{"compound": "orthorhombic Y2Si", "space_group": "Cmcm, No. 63", "method": "DFT (LDA)", "remark": "doubtful: it includes the strain energy of another functional's geometry", "enthalpy of formation [eV atom⁻¹]": -0.6}
{"compound": "Sr2InO3H", "space_group": "I4mm", "method": "DFT-PBEsol", "enthalpy of formation [eV atom⁻¹]": -1.9}
{"compound": "orthorhombic NbNaS3", "space_group": "Amm2, No. 38", "method": "PET-OMAD-S (machine-learned potential)", "enthalpy of formation [eV atom⁻¹]": -0.9}
{"compound": "orthorhombic InAuNi", "space_group": "Imma, No. 74", "method": "DFT-r2SCAN", "enthalpy of formation [eV atom⁻¹]": -0.2}
{"compound": "orthorhombic iron platinum (FePt)", "space_group": "Amm2, No. 38", "method": "MACE-MPA-0 (machine-learned potential)", "enthalpy of formation [eV atom⁻¹]": -0.2, "experiment": "FePt (P4/mmm): formation enthalpy -45.9 kJ/mol (give or take 0.02)"}
{"compound": "monoclinic Bi3GaIn2", "space_group": "Cm, No. 8", "method": "DFT-PBEsol", "enthalpy of formation [eV atom⁻¹]": 0.0}
{"compound": "BaSrAgZn", "space_group": "R3m", "method": "DFT-r2SCAN", "enthalpy of formation [eV atom⁻¹]": -0.2}
{"compound": "cubic Mo2NbTa", "space_group": "Fm-3m, No. 225", "method": "rSCAN", "enthalpy of formation [eV atom⁻¹]": -0.2}
{"compound": "tetragonal GaInNa2Te4", "space_group": "I-42m, No. 121", "method": "r2SCAN+D3(BJ)-ATM+SOC", "enthalpy of formation [eV atom⁻¹]": -0.7}
{"compound": "rhombohedral MgCd6Te7", "space_group": "R3m, No. 160", "method": "DFT-PBEsol", "enthalpy of formation [eV atom⁻¹]": -0.4}
{"compound": "tetragonal Pd3AgCa8", "space_group": "P422, No. 89", "method": "DFT-HSE06", "enthalpy of formation [eV atom⁻¹]": -0.5}
{"compound": "trigonal Sn2S3Se", "space_group": "P-3m1, No. 164", "method": "HSE06+D3(BJ)", "enthalpy of formation [eV atom⁻¹]": -0.6}
{"compound": "orthorhombic lead metastannate (PbSnO3)", "space_group": "Pnma, No. 62", "method": "DFT-HSE06", "enthalpy of formation [eV atom⁻¹]": -1.4}
{"compound": "La2AsN", "space_group": "P4/mmm", "method": "DFT-PBEsol", "enthalpy of formation [eV atom⁻¹]": -1.1}
{"compound": "rhombohedral cesium bifluoride (CsHF2)", "space_group": "R-3m, No. 166", "method": "DFT-r2SCAN", "enthalpy of formation [eV atom⁻¹]": -2.4, "experiment": "CsHF2 (I4/mcm): formation enthalpy -923.9 kJ/mol (298.15 K, evaluated thermochemical table)"}
{"compound": "rhombohedral Ga2Mg6Ca3Sr", "space_group": "R3m, No. 160", "method": "rMS-RPBEl", "enthalpy of formation [eV atom⁻¹]": -0.2}